Calculated properties

Compound  Symmetry  Case  Functional  Work function [eV]  expt.
molybdenum carbide (Mo2C)  Pbcn  (010) surface, d_slab = 9.1 Å  BLYP  3.51  Mo2C (phase not stated): work function = 4.74 eV
scandium niobium boride (ScNbB2)  Pmn21  (100) surface, d_slab = 4.7 Å  r2SCAN  3.47  -
LaB6  Pm-3m  (111) surface, 11.9 Å film  RPBE+D3  3.83  work function = 2.8 eV (single crystal, (111) face, 300 K, field-emission retarding potential)
vanadium chromium arsenide (VCrAs2)  Pmc21  (010) surface, d_slab = 18.5 Å  WC  3.51  -
VPtNi intermetallic  C2/c  (001) surface, d_slab = 8.5 Å  AM05  5.04  -
LiGeSi(11-20) surface  R3m  d_slab = 11.6 Å  PBEsol+D3(BJ)+SOC  4.27  -
In2PSb(11-20) surface  R-3m  d_slab = 8.0 Å  PBE+D4  4.20  -
bcc Ta(110) surface  -  d_slab = 4.7 Å  LDA  4.81  work function = 4.8 eV (single crystal, (110) face, linear temperature fit extrapolated to 0 K, thermionic emission)
hcp Ru(10-10) surface  -  d_slab = 7.0 Å  PBEsol  4.95  work function = 4.6 eV (single crystal, (10-10) face, recommended from several methods)
ScHfCu2 intermetallic  P4/mmm  (110) surface, d_slab = 6.8 Å  r2SCAN  3.81  -
MoWGeSi3(110) surface  P4mm  d_slab = 4.6 Å  PW91  4.39  -
LaC2  -  (110) film, about 14 Å thick, with Y for the outermost La  PBE  2.87  -
Hf2Pd intermetallic  -  (100) slab, around 8 angstroms thick, outermost palladium swapped out for silver  PBEsol  3.57  -
Al2Cu  -  (001) film, about 13 Å thick ({111} on the underlying cubic axes)  r2SCAN  4.20  -
NaAlSi  -  (100) film, about 8 Å thick, with Tl for the outermost Al  rev-vdW-DF2  3.87  -
sodium iron oxide (NaFeO2)  R-3m  (11-20) surface, d_slab = 5.7 Å  WC  3.05  -
face-centered cubic Zr(001) surface  -  d_slab = 6.8 Å  r2SCAN  3.78  Zr (α, P63/mmc): work function = 4.05 eV
1H-CaAlSi  P-6m2  (11-20) surface, 6.3 Å film  PBEsol  4.04  -
WMoTe4  Pmn21  sheet, 1 layer  revPBE  4.36  -
hafnium vanadium germanide (HfVGe)  -  (001) slab, roughly 7 angstroms thick, using the ordered phase's crystallographic axes, outermost germanium atoms replaced by gallium  MS2  3.60  -
L12 PtNi3(111) surface  Pm-3m  d_slab = 8.4 Å  PBE  5.17  -
α-Ca(110) surface  -  d_slab = 17.4 Å  PBE+D3(BJ)  2.83  Ca (Fm-3m): work function = 2.76 eV (thermionic)
β-MoSi2  P6222  (0001) surface, 11.0 Å film  r2SCAN  4.12  MoSi2 (I4/mmm): work function = 4.73 eV
C49 TiSi2(001) surface  -  d_slab = 5.3 Å  PBEsol  4.50  TiSi2 (Fddd): work function = 3.95 eV